First-principles data

## N [C2221], at 1 GPa
r2SCAN+D4 results
calculated bandgap energy: 7.58 eV
measured: N2 (Pa-3): optical gap = 8.5 eV (film, 6 K, VUV absorption)

## MgCu2SiSSe3 [P1], P1 order with 50% unlike pairs
PBEsol results
calculated bandgap energy: 0.77 eV

## cubic sodium niobate, at a pressure of 8 GPa
HSE06 results
calculated bandgap energy: 3.11 eV
measured: NaNbO3 (cubic perovskite, Pm-3m) at ambient pressure: band gap = 3.29 eV

## MgZnCo4S8 [F-43m], -1% biaxial strain in the (111) plane
evGW@r2SCAN results
remark: doubtful: the k-points may have missed a band edge, or a crossing of bands
calculated bandgap energy: 1.72 eV

## TiS3 [P21/m], +1.8% shear strain between [100] and [010]
rev-vdW-DF2 results
calculated bandgap energy: 0.21 eV
measured: unstrained TiS3 (P21/m): band gap = 0.9 eV (77 K, photocurrent spectroscopy)

## intermetallic V5Pd2 [I4/mmm]
PBEsol results
calculated bandgap energy: 0.00 eV

## C16H10ZnN4O2 [P-1], at 6 GPa
PBE0 results
calculated bandgap energy: 3.77 eV

## C10H6F6N2O2 [P-1], at a pressure of 4 GPa
revM11 results
calculated bandgap energy: 8.91 eV